Computed values

According to r2SCAN+U+rVV10 shifted to the HSE06 gap, F₁₉MgO₅V₆ (P1, #1) has a refractive index at 589 nm (at 32° from c) of 1.83, a refractive index at 589 nm (at 37° from a) of 1.86 and a refractive index at 589 nm (at 16° from b) of 2.03. At the r2SCAN+rVV10 shifted to the HSE06 gap level, I₅In₄Rb (I4/m, #87) shows a refractive index at 589 nm (across c) of 2.77 and a refractive index at 589 nm (along c) of 2.93. According to r2SCAN+rVV10 shifted to the HSE06 gap, K₂PdSeTe (Imm2, #44) has a refractive index at 589 nm (along a) of 3.88, a refractive index at 589 nm (along b) of 2.15 and a refractive index at 589 nm (along c) of 3.13. According to r2SCAN+rVV10 shifted to the HSE06 gap, AsS₃Si (C2/m, #12) has a refractive index at 589 nm (at 18° from a) of 2.78, a refractive index at 589 nm (at 24° from c) of 3.38 and a refractive index at 589 nm (along b) of 3.47. According to r2SCAN+rVV10 shifted to the HSE06 gap, C8H11ClCuN2O3S (P-1) has a refractive index at 589 nm (nearly perpendicular to the ac plane) of 1.59, a refractive index at 589 nm (at 22° from c) of 1.77 and a refractive index at 589 nm (at 16° from a) of 1.79. At the r2SCAN+rVV10 shifted to the HSE06 gap level, C₁₂H₁₂N₂O₂S (P-1, #2) shows a refractive index at 589 nm (at 22° from a) of 1.58, a refractive index at 589 nm (nearly perpendicular to the ac plane) of 2.10 and a refractive index at 589 nm (at 22° from c) of 2.31. According to r2SCAN+rVV10 shifted to the HSE06 gap, Ag₃Ba₃InTe₆ (Cmc2₁, #36) has a refractive index at 589 nm (along a) of 3.27, a refractive index at 589 nm (along b) of 3.28 and a refractive index at 589 nm (along c) of 3.32. At the r2SCAN shifted to the HSE06 gap with spin–orbit coupling level, W3Te4Se2 (P3m1) shows a refractive index at 589 nm (across c) of 4.36 and a refractive index at 589 nm (along c) of 3.53. At the r2SCAN shifted to the HSE06 gap level, Li₄Np₃Se₈Y (R-3m, #166) shows a refractive index at 589 nm (across c) of 3.27 and a refractive index at 589 nm (along c) of 2.60. At the r2SCAN shifted to the HSE06 gap level, B₂Cu₃H₃O₁₅P₃ (Cc, #9) shows a refractive index at 589 nm (along c) of 1.64, a refractive index at 589 nm (along b) of 1.70 and a refractive index at 589 nm (perpendicular to the bc plane) of 1.77. According to r2SCAN shifted to the HSE06 gap with spin–orbit coupling, Bi₂Ca₃Te₆ (R-3m, #166) has a refractive index at 589 nm (across c) of 4.00 and a refractive index at 589 nm (along c) of 4.25. At the r2SCAN shifted to the HSE06 gap level, AuF₆Zn (R-3, #148) shows a refractive index at 589 nm (across c) of 2.10 and a refractive index at 589 nm (along c) of 2.25. At the r2SCAN+rVV10 shifted to the HSE06 gap level, Cs₂MgNp₂Se₆ (C2/m, #12) shows a refractive index at 589 nm (perpendicular to the ab plane) of 2.24, a refractive index at 589 nm (at 31° from b) of 2.50 and a refractive index at 589 nm (at 31° from a) of 2.53. At the r2SCAN+rVV10 shifted to the HSE06 gap level, C₁₃H₁₂ClCuN₉S (Cmc2₁, #36) shows a refractive index at 589 nm (along a) of 1.87, a refractive index at 589 nm (along b) of 1.91 and a refractive index at 589 nm (along c) of 1.86. At the r2SCAN shifted to the HSE06 gap level, I₆O₁₈Rb₂Rh (R-3, #148) shows a refractive index at 589 nm (across c) of 2.18 and a refractive index at 589 nm (along c) of 2.17. According to r2SCAN+rVV10 shifted to the HSE06 gap, C₃H₉ClN₄O₇ (P-1, #2) has a refractive index at 589 nm (at 21° from a) of 1.70, a refractive index at 589 nm (at 43° from c) of 1.71 and a refractive index at 589 nm (at 48° from b) of 1.73. At the r2SCAN+rVV10 shifted to the HSE06 gap level, TaTe4I (P-1) shows a refractive index at 589 nm (along a) of 2.11, a refractive index at 589 nm (at 24° from b) of 3.63 and a refractive index at 589 nm (at 50° from c) of 4.67. According to r2SCAN+U+rVV10 shifted to the HSE06 gap, Br₆NiRbTl (P312, #149) has a refractive index at 589 nm (across c) of 2.12 and a refractive index at 589 nm (along c) of 1.99. According to r2SCAN+rVV10 shifted to the HSE06 gap, Bi₂InRb₃S₆ (C2/m, #12) has a refractive index at 589 nm (perpendicular to the ab plane) of 2.61, a refractive index at 589 nm (along a) of 2.92 and a refractive index at 589 nm (along b) of 2.92. At the r2SCAN shifted to the HSE06 gap level, tetragonal yttrium oxide fluoride shows a refractive index at 589 nm (across c) of 1.81 and a refractive index at 589 nm (along c) of 1.74. As measured, YOF (P4/nmm) has a refractive index of 1.682 (tetragonal, at 589 nm, least principal value). At the r2SCAN+rVV10 shifted to the HSE06 gap level, C₈H₂₁O₄PS (P-1, #2) shows a refractive index at 589 nm (at 29° from b) of 1.58, a refractive index at 589 nm (at 17° from c) of 1.59 and a refractive index at 589 nm (at 55° from a) of 1.61. According to r2SCAN shifted to the HSE06 gap, Mo₂N₇Sr₅ (P-1, #2) has a refractive index at 589 nm (nearly perpendicular to the ab plane) of 2.47, a refractive index at 589 nm (at 31° from a) of 2.53 and a refractive index at 589 nm (at 32° from b) of 2.68. At the r2SCAN+rVV10 shifted to the HSE06 gap level, selenium monosulfide (C2, #5) shows a refractive index at 589 nm (along b) of 2.63, a refractive index at 589 nm (at 7° from a) of 2.97 and a refractive index at 589 nm (nearly perpendicular to the ab plane) of 3.35. At the r2SCAN+U+rVV10 shifted to the HSE06 gap level, Cl₃CoFr (P6₃/mmc, #194) shows a refractive index at 589 nm (across c) of 1.79 and a refractive index at 589 nm (along c) of 1.81. At the r2SCAN+U shifted to the HSE06 gap level, Lu2Co(SO4)2(TeO3)2 (P-1) shows a refractive index at 589 nm (at 27° from c) of 1.76, a refractive index at 589 nm (at 46° from a) of 1.85 and a refractive index at 589 nm (at 44° from a) of 1.86. At the r2SCAN+rVV10 shifted to the HSE06 gap level, C12H8MnN6O5 (P-1) shows a refractive index at 589 nm (at 34° from b) of 1.61, a refractive index at 589 nm (at 51° from c) of 1.90 and a refractive index at 589 nm (at 12° from a) of 1.95. At the r2SCAN+U+rVV10 shifted to the HSE06 gap level, Cl₅K₂Ni (I4mm, #107) shows a refractive index at 589 nm (across c) of 1.43 and a refractive index at 589 nm (along c) of 1.33. According to r2SCAN+rVV10 shifted to the HSE06 gap, Er₂Na₃Te₆Tm (C2/m, #12) has a refractive index at 589 nm (perpendicular to the ab plane) of 2.70, a refractive index at 589 nm (along a) of 3.00 and a refractive index at 589 nm (along b) of 3.00. At the r2SCAN+rVV10 shifted to the HSE06 gap level, AgBr₆SrY (P-31c, #163) shows a refractive index at 589 nm (across c) of 1.90 and a refractive index at 589 nm (along c) of 1.88. According to r2SCAN+rVV10 shifted to the HSE06 gap, CsCuSe₂Zn (Cmme, #67) has a refractive index at 589 nm (along a) of 2.40, a refractive index at 589 nm (along b) of 2.27 and a refractive index at 589 nm (along c) of 2.39. At the r2SCAN+rVV10 shifted to the HSE06 gap level, Ba₃BeCl₁₈Zr₆ (R-3c, #167) shows a refractive index at 589 nm (across c) of 2.41 and a refractive index at 589 nm (along c) of 2.44. According to r2SCAN shifted to the HSE06 gap, sanguite (potassium trichloridocuprate(II)) has a refractive index at 589 nm (at 39° from a) of 1.67, a refractive index at 589 nm (along b) of 1.88 and a refractive index at 589 nm (at 46° from c) of 2.00. When KCuCl3 (P21/c) is measured, the refractive index is 1.67 (at 589 nm, least principal value, grain immersion in white light).